A15 V3Ir (Pm-3n): calculated and measured properties

Lattice constant a. Calculations give 4.81 Å with rVV10, 4.73 Å with hybrid DFT (HSE06), 4.692 Å with DFT-LDA, 4.727 Å with PBE+D3, 4.775 Å with optB88-vdW, 4.663 Å with HSE06+D3, 4.752 Å with optB86b-vdW, 4.761 Å with DFT (r2SCAN), 4.745 Å with r2SCAN+D4, 4.729 Å with DFT (PBEsol), 4.788 Å with BEEF-vdW, 4.697 Å with HSEsol, 4.782 Å with DFT (PBE) and 4.73 Å with PBE0. Measurements give 4.786 Å (diffraction) and 4.79 Å (A15).

Band gap. Calculations give 0.00 eV with LAK, 0.00 eV with BEEF-vdW, 0.00 eV with hybrid DFT (HSE06), 0.00 eV with WC, 0.00 eV with optB88-vdW, 0.00 eV with MS0, 0.00 eV with DFT (PBE), 0.00 eV with mBEEF, 0.00 eV with DFT (r2SCAN), 0.00 eV with RPBE, 0.00 eV with DFT (PBEsol), 0.00 eV with DFT-LDA, 0.00 eV with rMS-RPBEl and 0.00 eV with OFR2. Experiment gives 0 eV (A15, a metal, no gap).

Superconducting temperature. Calculations give 0 K with PBEsol + spin-orbit coupling, 0 K with Eliashberg theory (on r2SCAN's linear response, with PBEsol's spin-orbit correction), by isotropic Eliashberg theory and 0 K with DFT (r2SCAN). Measurements give 1.39 K (A15), 1.7 K (A15) and 1.71 K (A15, composition may be off stoichiometry).